Crystal	Symmetry	System	Functional	Result	experimental value
inverse perovskite InSc<sub>3</sub>C	-	-	PET-OMAD-S (machine-learned potential)	shear modulus (Hill average) 80.35 GPa; Young's modulus (Hill average) 189.9 GPa; elastic constant C11 212.2 GPa; elastic constant C12 43.02 GPa; elastic constant C44 77.66 GPa; Poisson's ratio (Hill average) 0.182	-
B2 TlMg	Pm-3m	-	PET-OMAD-S (machine-learned potential)	shear modulus (Hill average) 10.45 GPa; Young's modulus (Hill average) 28.74 GPa; elastic constant C11 52.99 GPa; elastic constant C12 30.88 GPa; elastic constant C44 10.07 GPa; Poisson's ratio (Hill average) 0.375	-
NbTiHf<sub>2</sub>N<sub>4</sub>	I-4m2	-	SevenNet-l3i5 (machine-learned potential)	shear modulus (Hill average) 103.7 GPa; Young's modulus (Hill average) 275.8 GPa; elastic constant C11 473.8 GPa; elastic constant C12 196.4 GPa; elastic constant C13 150.6 GPa; elastic constant C33 485.8 GPa	-
AlIn<sub>2</sub>PAs<sub>2</sub>	I-4m2	-	PET-OMAD-S (machine-learned potential)	shear modulus (Hill average) 29.19 GPa; Young's modulus (Hill average) 75.63 GPa; elastic constant C11 108.4 GPa; elastic constant C12 27.73 GPa; elastic constant C13 48.82 GPa; elastic constant C33 86.61 GPa	-
scheelite-type ZrSiO<sub>4</sub>	-	-	PBEsol	shear modulus (Hill average) 110.0 GPa; Young's modulus (Hill average) 286.9 GPa; elastic constant C11 436.9 GPa; elastic constant C12 193.3 GPa; elastic constant C13 153.8 GPa	ZrSiO4 (zircon, I41/amd): shear modulus 108.92 GPa (single crystal, 298 K, Hill average from single-crystal elastic constants, ultrasonic pulse), Young's modulus 230 GPa (298 K)
Al<sub>2</sub>Ru<sub>3</sub>Ti	P-3m1	-	MACE-MPA-0 (machine-learned potential)	shear modulus (Hill average) 116.9 GPa; Young's modulus (Hill average) 295.0 GPa; elastic constant C11 349.7 GPa; elastic constant C12 119.1 GPa; elastic constant C13 139.6 GPa; elastic constant C33 357.9 GPa	-
AlB2-type TaB<sub>2</sub>	-	-	PBEsol	shear modulus (Hill average) 216.7 GPa; Young's modulus (Hill average) 530.2 GPa; elastic constant C11 633.4 GPa; elastic constant C12 142.9 GPa; elastic constant C13 213.0 GPa; elastic constant C33 479.0 GPa	shear modulus 228 GPa (powder), Young's modulus 550 GPa
InBr	Cmcm	-	PET-OMAD-S (machine-learned potential)	shear modulus (Hill average) 8.11 GPa; Young's modulus (Hill average) 21.58 GPa; Poisson's ratio (Hill average) 0.331; longitudinal speed of sound in a polycrystal 2.454 km/s; transverse speed of sound in a polycrystal 1.234 km/s; elastic Debye temperature 132.1 K	-
K<sub>4</sub>SeS	P4/mmm	-	LDA	shear modulus (Hill average) 9.92 GPa; Young's modulus (Hill average) 25.87 GPa; highest zone-centre vibration of the computed cell 179.8 cm⁻¹; Poisson's ratio (Hill average) 0.304; longitudinal speed of sound in a polycrystal 3.956 km/s; transverse speed of sound in a polycrystal 2.098 km/s	-
NaLi3H4	Pm-3m	-	PBE	shear modulus (Hill average) 31.80 GPa; Young's modulus (Hill average) 71.52 GPa; highest zone-centre vibration of the computed cell 1135 cm⁻¹; energy of mixing from LiH and NaH in the Fm-3m structure 59.67 meV/atom; Poisson's ratio (Hill average) 0.125; longitudinal speed of sound in a polycrystal 8.563 km/s	-
AlBAs<sub>2</sub>	R3m	-	PBEsol	shear modulus (Hill average) 59.87 GPa; Young's modulus (Hill average) 147.2 GPa; elastic constant C11 166.6 GPa; elastic constant C12 42.56 GPa; elastic constant C13 44.18 GPa	-
antifluorite Rb<sub>2</sub>Te	-	-	PBEsol	shear modulus (Hill average) 5.68 GPa; Young's modulus (Hill average) 14.84 GPa; elastic constant C11 21.09 GPa; elastic constant C12 8.61 GPa; elastic constant C44 5.34 GPa; highest zone-centre vibration of the computed cell 82.98 cm⁻¹	-
GaPtLi<sub>2</sub>	F-43m	-	PET-OMAD-S (machine-learned potential)	shear modulus (Hill average) 32.79 GPa; Young's modulus (Hill average) 87.40 GPa; elastic constant C11 104.2 GPa; elastic constant C12 78.41 GPa; elastic constant C44 60.03 GPa; Poisson's ratio (Hill average) 0.333	-
WVN	P4/nmm	-	PET-MAD-S 1.6 (machine-learned potential)	shear modulus (Hill average) 115.5 GPa; Young's modulus (Hill average) 303.7 GPa; elastic constant C11 447.7 GPa; elastic constant C12 270.4 GPa; elastic constant C13 145.8 GPa; elastic constant C33 451.7 GPa	-
wurtzite GaSb	P63mc	-	PBEsol	shear modulus (Hill average) 30.04 GPa; Young's modulus (Hill average) 75.25 GPa; elastic constant C11 95.54 GPa; elastic constant C12 33.16 GPa; elastic constant C13 22.53 GPa; elastic constant C33 108.6 GPa	GaSb (phase not stated): shear modulus 34.2 GPa (isotropic average); GaSb (zincblende, F-43m): Young's modulus 88 GPa (isotropic polycrystal average)
PdMgF6	R-3	-	PET-OMAD-S (machine-learned potential)	shear modulus (Hill average) 29.19 GPa; Young's modulus (Hill average) 67.63 GPa; elastic constant C11 60.91 GPa; elastic constant C12 -2.06 GPa; elastic constant C13 31.06 GPa; elastic constant C33 87.94 GPa	-
NbC	P6<sub>3</sub>/mmc	-	PET-MAD-S 1.6 (machine-learned potential)	shear modulus (Hill average) 148.2 GPa; Young's modulus (Hill average) 382.6 GPa; elastic constant C11 474.0 GPa; elastic constant C12 180.0 GPa; elastic constant C13 201.5 GPa; elastic constant C33 661.7 GPa	NbC (Fm-3m): Young's modulus 580 GPa; NbC (cubic, Fm-3m): shear modulus 200 GPa (293 K)
HgCdSe<sub>2</sub>	P3m1	-	PBEsol	shear modulus (Hill average) 14.11 GPa; Young's modulus (Hill average) 38.78 GPa; elastic constant C11 71.71 GPa; elastic constant C12 45.18 GPa; elastic constant C13 37.10 GPa; elastic constant C33 81.43 GPa	-
In<sub>3</sub>Ag<sub>2</sub>	P-3m1	-	MACE-MPA-0 (machine-learned potential)	shear modulus (Hill average) 5.54 GPa; Young's modulus (Hill average) 15.96 GPa; elastic constant C11 55.79 GPa; elastic constant C12 45.72 GPa; elastic constant C13 38.53 GPa; elastic constant C33 54.61 GPa	-
antifluorite Rb<sub>2</sub>S	-	at 4 gigapascals	PBEsol	shear modulus (Hill average) 7.44 GPa; Young's modulus (Hill average) 20.81 GPa; elastic constant C11 46.52 GPa; elastic constant C12 27.72 GPa; elastic constant C44 6.36 GPa	-
LiHF<sub>2</sub>	R-3m	-	PET-OMAD-S (machine-learned potential)	shear modulus (Hill average) 21.64 GPa; Young's modulus (Hill average) 56.76 GPa; elastic constant C11 70.13 GPa; elastic constant C12 20.45 GPa; elastic constant C13 30.01 GPa; elastic constant C33 205.4 GPa	-
Na<sub>2</sub>Te	Fm-3m	ε_[001] = -3%, uniaxial	PBEsol	shear modulus (Hill average) 11.41 GPa; Young's modulus (Hill average) 29.05 GPa; energy relative to the unstrained cell 2.417 meV/atom; uniaxial stress, positive in tension -0.802 GPa; Poisson's ratio (Hill average) 0.273	-
In4SbP3	P-43m	-	PBEsol	shear modulus (Hill average) 27.11 GPa; Young's modulus (Hill average) 70.39 GPa; highest zone-centre vibration of the computed cell 295.4 cm⁻¹; energy of mixing from InP and InSb in the F-43m structure 41.50 meV/atom; Poisson's ratio (Hill average) 0.298; Vickers hardness (empirical estimate) 4.093 GPa	-
Al<sub>2</sub>ZnSe<sub>4</sub>	I-4	-	PET-OMAD-S (machine-learned potential)	shear modulus (Hill average) 26.73 GPa; Young's modulus (Hill average) 65.95 GPa; elastic constant C11 61.18 GPa; elastic constant C12 27.73 GPa; elastic constant C13 31.49 GPa; elastic constant C33 68.96 GPa	-
GeSiC2	P-4m2	-	PBEsol	shear modulus (Hill average) 167.3 GPa; Young's modulus (Hill average) 394.2 GPa; elastic constant C11 461.1 GPa; elastic constant C12 26.78 GPa; elastic constant C13 127.4 GPa	-
NbTaC<sub>2</sub>	P-6m2	-	MACE-MPA-0 (machine-learned potential)	shear modulus (Hill average) 82.27 GPa; Young's modulus (Hill average) 226.4 GPa; elastic constant C11 447.5 GPa; elastic constant C12 221.9 GPa; elastic constant C13 202.0 GPa; elastic constant C33 604.0 GPa	-
Ge<sub>3</sub>Si	P-4m2	-1.5% isotropic strain within the (001) plane	PBEsol	shear modulus (Hill average) 54.21 GPa; Young's modulus (Hill average) 133.1 GPa; elastic constant C11 166.0 GPa; elastic constant C12 26.54 GPa; elastic constant C13 52.33 GPa	-
WP	P-6m2	-	PET-OMAD-S (machine-learned potential)	shear modulus (Hill average) 124.5 GPa; Young's modulus (Hill average) 319.2 GPa; elastic constant C11 331.1 GPa; elastic constant C12 138.6 GPa; elastic constant C13 217.5 GPa; elastic constant C33 481.9 GPa	-
HgZn<sub>3</sub>S<sub>4</sub>	P-43m	-	PBEsol	shear modulus (Hill average) 27.55 GPa; Young's modulus (Hill average) 73.59 GPa; highest zone-centre vibration of the computed cell 316.0 cm⁻¹; energy of mixing from ZnS and HgS in the F-43m structure 16.21 meV/atom; Poisson's ratio (Hill average) 0.335; longitudinal speed of sound in a polycrystal 4.583 km/s	-
chalcopyrite AlAgS<sub>2</sub>	-	-	PBEsol	shear modulus (Hill average) 21.16 GPa; Young's modulus (Hill average) 57.99 GPa; elastic constant C11 95.50 GPa; elastic constant C12 66.19 GPa; elastic constant C13 65.10 GPa	-
BeCdSSe	P3m1	-	PET-OMAD-S (machine-learned potential)	shear modulus (Hill average) 25.15 GPa; Young's modulus (Hill average) 66.53 GPa; elastic constant C11 82.61 GPa; elastic constant C12 44.61 GPa; elastic constant C13 42.53 GPa; elastic constant C33 156.7 GPa	-
B<sub>4</sub>SbP<sub>3</sub>	P-43m	-	PET-OMAD-S (machine-learned potential)	shear modulus (Hill average) 108.7 GPa; Young's modulus (Hill average) 259.2 GPa; highest zone-centre vibration of the computed cell 781.8 cm⁻¹; energy of mixing from BP and BSb in the F-43m structure 101.1 meV/atom; Poisson's ratio (Hill average) 0.193; Vickers hardness (empirical estimate) 16.41 GPa	-